Computed values

| crystal | symmetry | lab value | functional | cell volume per atom [Å³ per atom] |
|---|---|---|---|---|
| WCoP | Pnma, no. 62 | - | PET-OMat-S (machine-learned potential) | 12.2 |
| PdWSi | P-62m, no. 189 | - | DFT-PBEsol | 14.2 |
| ZnCu₂ | I4/mmm, no. 139 | - | DFT-PBEsol | 12.1 |
| ordered HgSe₀.₅S₀.₅ | P-4m2, no. 115 | - | revPBE | 29.9 |
| alpha-Sn | Fd-3m, no. 227 | volume 34.19 Å³/atom (diffraction) | DFT-PBEsol | 35.1 |
| cubic perovskite NbSrO₃ | Pm-3m, no. 221 | NbSrO3 (Pnma): volume 13.07 Å³/atom (diffraction) | SevenNet-l3i5 (machine-learned potential) | 13.7 |
| 1H-AlCaSi | - | - | DFT-PBEsol | 21.8 |
| ordered AlP₀.₇₅As₀.₂₅ | Amm2, no. 38 | - | PET-MAD-S 1.6+D3(BJ) (machine-learned potential) | 20.8 |